First-principles data

monoclinic La5Sn2O12 (C2/m) by r²SCAN+rVV10 => V/N 15.7 Å3/atom
rhombohedral MnF6 (R-3) by HSE12 => largest single-site spin moment (m_max) 1.280 μ_B
tetragonal CoNiP (P4/nmm), +3% biaxial strain in the (100) plane by OFR2 (remark: doubtful: the average over energy may be far from the value at the Fermi level itself, and can even change the other way) => density of states within about 0.2 eV of the Fermi energy 0.233 states/eV per atom
LaFeCuAl5 (Imm2), +4.5% shear strain between [001] and [010] by r2SCAN meta-GGA => nearest-neighbor distance averaged over all atoms 2.483 Å, shortest La–neighbor distance in the first coordination shell 3.225 Å, maximum first-shell bond length around lanthanum 3.656 Å
monoclinic ordered Ba0.5Ca0.5Al2O4 (Pm), -1.5% biaxial strain in the (100) plane by r2SCAN meta-GGA => median photon energy hν for optical transitions 12.52 eV, strain-induced change in total energy 4.967 meV/atom, avg. in-plane stress (+ = tension) -4.553 GPa
tetragonal ordered W0.75Mo0.25O3 (I4mm), at 9 GPa by HSE06 hybrid DFT => V/N 13.2 Å3/atom
hexagonal niobium diboride by optB88-vdW => elastic tensor component C13 193.3 GPa, elastic tensor component C33 403.8 GPa, elastic tensor component C44 210.2 GPa, Poisson's ratio (Voigt–Reuss–Hill average) 0.221, polycrystalline longitudinal elastic wave velocity vl 8.925 km/s, transverse acoustic velocity vT in polycrystalline form 5.342 km/s
trigonal V2MoO6 (P-31m), on the lattice of Nb2MoO6 by DFT (PBEsol) => density of states within about 0.2 eV of the Fermi energy 0.405 states/eV per atom, spin polarisation near the Fermi level 87.33 %, largest single-site spin moment (m_max) 1.417 μ_B
triclinic C4H5N3O2 (P1), +3% uniaxial strain along [100], other dimensions held by HSE06+D3 => nearest-neighbor distance averaged over all atoms 1.170 Å, shortest N–neighbor distance in the first coordination shell 1.227 Å, maximum first-shell bond length around nitrogen 1.451 Å
MnPt7 (I4/mmm) by MACE-MPA-0 (machine-learned potential) => minimum optical phonon frequency ω_min at the Γ point (imaginary modes negative) 72.55 1/cm
monoclinic Ga2F3 (C2/m) by r2SCAN meta-GGA => E_form -2.15 eV atom⁻¹
monoclinic LiCrS2 (C2/m) by optB88-vdW (remark: doubtful) => CBM effective mass 0.71 m0
TiVSTe3 (P3m1) by r²SCAN+rVV10 => V/N 25.0 Å3/atom
MgZnO2 (C2/m) by OFR2 => calculated band gap Eg 2.15 eV; vs observed: MgZnO2 (alloy, P63mc): band gap = 4.5 eV (film)
orthorhombic Ba4AsCl5 (Immm), on the lattice of Ba4AsBr5 by DD-r²SCANH => calculated minimum direct band gap 3.394 eV
monoclinic VNi2Ga (P21/m) by r2SCAN meta-GGA => E_form -0.27 eV atom⁻¹
monoclinic Sr3Mg2P4 (C2/m), +1% biaxial strain in the (100) plane by r²SCAN0 (remark: doubtful) => calculated minimum direct band gap 1.408 eV
tetragonal Co4Rh (I4/m), at 16 GPa by DFT (PBEsol) => length of lattice vector a 5.496 Å, length of lattice vector c 3.471 Å, mass density 10.73 g/cm³, nearest-neighbor distance averaged over all atoms 2.404 Å, shortest Rh–neighbor distance in the first coordination shell 2.465 Å, maximum first-shell bond length around rhodium 2.470 Å
tetragonal Na2TlNbO4 (I-42m), +2% biaxial strain in the (110) plane by DFT (PBEsol) => hole effective mass mh* harmonically averaged over directions 2.127 m0, strain-induced change in total energy 1.457 meV/atom, avg. in-plane stress (+ = tension) 0.781 GPa
W2PtCo2Si4 (P3m1) by optB86b-vdW => density of states within about 0.2 eV of the Fermi energy 0.523 states/eV per atom
orthorhombic ordered Ga0.25Al0.75Sb0.25P0.25As0.5 (Imm2), Imm2 order with 100% unlike pairs by BEEF-vdW (remark: doubtful: it includes the strain energy of another functional's geometry) => E_form -0.36 eV atom⁻¹
rhombohedral Ge3Si4C3 (R3m), +4.5% uniaxial strain along [11-20] by TPSS => density of states within about 0.2 eV of the Fermi energy 0.119 states/eV per atom
orthorhombic ordered Cd0.25Mg0.75S0.75Se0.25 (Pmm2) by PET-OMAD-S (machine-learned potential) => E_form -1.17 eV atom⁻¹
trigonal SnHgS2 (P3m1) by PET-OMat-S (machine-learned potential) (remark: without LO-TO splitting) => highest-frequency Γ mode without LO–TO splitting 343 1/cm
tetragonal WO3 (P4/ncc) by DFT (PBEsol) (remark: doubtful: the cell's symmetry or starting geometry may have kept it from a lower structure) => length of lattice vector a 5.335 Å, length of lattice vector c 7.828 Å, mass density 6.910 g/cm³; vs observed: a = 5.288, c = 7.863 Å (diffraction); WO3 (P21/c): density = 7.16 g/cm³
HfSn2TiS8 (C2/m), +3.6% biaxial strain in the (001) plane by r²SCANh => calculated band gap Eg 0.69 eV
WTiMo2Te8 (Imm2), -2.4% uniaxial strain along [010] by rev-vdW-DF2 => calculated band gap Eg 0.00 eV
InS (indium monosulfide), sheet by r2SCAN meta-GGA => VBM depth below vacuum 6.61 eV
Co2NiCu2 (R-3m) by SevenNet-0 (machine-learned potential) (remark: without LO-TO splitting) => highest-frequency Γ mode without LO–TO splitting 269 1/cm
tetragonal Fe6GaGe (P4/mmm), +1.5% biaxial strain in the (001) plane by rSCAN => V/N 12.3 Å3/atom
hexagonal MnCN2 (manganese carbodiimide) (P63/mmc) by HSE06 hybrid DFT (remark: not the ground state) => elastic tensor component C44 13.14 GPa, largest single-site spin moment (m_max) 4.485 μ_B, Poisson's ratio (Voigt–Reuss–Hill average) 0.361
tetragonal Ta4Cr3 (I4/mmm) by PET-OMat-S (machine-learned potential) => minimum optical phonon frequency ω_min at the Γ point (imaginary modes negative) 49.06 1/cm